We ran PET-OMAD-S (machine-learned potential) on a (11-20)-oriented ordered Sn1.5Ge0.5C surface [P3m1, no. 156] (5.7 Å thick film) and found that its γ_surf is 0.61 J/m2. We ran GGA-PBE on a (100)-oriented InBi surface [P4/nmm, no. 129] (19.9 Å thick film) (remark: doubtful) and found that its DOS within ~0.2 eV of E_F is 0.430 states/eV per atom. We ran SCAN on the (11-20) surface of Ga2AlPAs2 [P3m1] (4.0 Å film) and found that its E_vac − E_CBM is 3.66 eV. Experiment gives SiO2 (C2221) a volume of 15.08 Å³/atom (diffraction). We ran GGA-PBE on orthorhombic tridymite (SiO2) [C2221, no. 20] and found that its volume per atom is 15.7 Å³/atom. When a (010)-oriented BaCuF4 surface [Cmc21, no. 36] (14.3 Å thick film) is calculated with GGA-PBEsol, the ⟨d_NN⟩ is 2.082 Å, the film thickness (nucleus to nucleus) is 12.64 Å and the minimum interatomic distance is 1.907 Å. When ordered Sr0.5Ca0.5Si2 [P2/c, no. 13] is calculated with GGA-PBEsol, the formation enthalpy is -0.41 eV/atom. We ran GGA-PBEsol on Cd2HgS3 [P3m1, no. 156] and found that its a is 4.143 Å and its lattice parameter c is 20.23 Å. When a neutral S vacancy in TaSnS2 [P63/mmc] (32-atom cell) is calculated with GGA-PBEsol (remark: doubtful), the DOS within ~0.4 eV of E_F is 0.275 states/eV per atom. We ran GGA-PBEsol on a neutral W vacancy (next to 10 Si) in W2GeSi3 [Cmmm] (24-atom cell, from the pure elements) and found that its E_f is 3.53 eV. We ran r2SCAN meta-GGA on the neutral point defect v(I) in CsMnI3 [P63/mmc, no. 194] (30-atom supercell, referenced to the pure elements) (remark: doubtful: it includes the strain energy of another functional's geometry) and found that its E_f is 3.29 eV. When Mg2Ge2C2SeS [Fmm2, no. 42] is calculated with r2SCAN meta-GGA, the CBM effective mass is 0.36 m₀. We ran HSE06@PBE on C substituting for N (next to 3 Ge) in Ge3Si3N8 [R3] (1 in 16) (remark: doubtful) and found that its calculated widest DOS gap near the Fermi level E_F is 2.358 eV. When the point defect Au(Cd) in CsCdF3 [R-3m, no. 166] (+3% biaxial strain in the (111) plane (indexed on the ordered cell), 25% Au doping) is calculated with HSE06@PBE, the calculated energy gap between occupied and unoccupied states is 2.379 eV, the cell spin magnetic moment is 1 μB and the highest spin magnetic moment among all atomic sites is 0.601 μB. When a neutral Sn interstitial in SnSSe [P3m1] (24-atom cell) is calculated with rev-vdW-DF2, the calculated energy gap between occupied and unoccupied states is 0.000 eV. When the point defect Pd(Ru) in Co3Ru [P63/mmc, no. 194] (on 1 of 6 sublattice sites) is calculated with GGA-PBEsol, the DOS within ~0.4 eV of E_F is 1.436 states/eV per atom, the degree of spin polarisation around E_F is 7.69 %, the cell spin magnetic moment is 19.83 μB and the highest spin magnetic moment among all atomic sites is 1.169 μB. When a (010)-oriented In4AlP3Sb2 surface [Cm, no. 8] (4.3 Å thick film) is calculated with revPBE+D3(BJ), the ionisation energy is 5.19 eV. Experiment gives bulk Si3N4 (Fd-3m) a band gap of 4.85 eV (powder, soft X-ray emission and absorption). We ran HSE06@PBE on a (0001)-oriented beta-Si3N4 surface [P63/m, no. 176] (5.8 Å thick film) and found that its calculated lowest direct bandgap is 3.717 eV. We ran GGA-PBE on a (110) thin film of CuAl (≈10 Å thick, Al → Sn substitution at the outermost Al sites) and found that its E_vac − E_F is 3.95 eV. We ran GGA-PBEsol on YGaO3 [R3c] and found that its CBM effective mass is 0.43 m₀. When WGeSi [I4mm, no. 107] is calculated with revPBE, the DOS within ~0.2 eV of E_F is 0.186 states/eV per atom and the Fermi velocity averaged over the Fermi surface is 4.708 10⁵ m/s. In experiments on bulk CuGaS2 (chalcopyrite, I-42d), the band gap is 2.38 eV (298 K). When the (11-20) surface of CuGaS2 [P3m1] (3.8 Å film) is calculated with GGA-PBE, the calculated lowest direct bandgap is 1.858 eV. We ran GGA-PBE on Rb3Ag2AuC6N6 [P-1, no. 2] and found that its crystallographic density D_x is 2.769 g/cm3, its ⟨d_NN⟩ is 1.627 Å, its a is 7.994 Å, its lattice parameter b is 8.005 Å, its lattice parameter c is 9.970 Å and its mean interatomic distance between gold and its 2 nearest neighbouring atoms is 1.976 Å. We ran SevenNet-0 (machine-learned potential) on the (110) surface of TiSnS4 [Imma] (5.1 Å film) and found that its γ_surf is 0.23 J/m2. When a sheet of Sn4SeS3 [Pm] (1 layer) is calculated with GGA-PBE, the CBM effective mass is 0.19 m₀.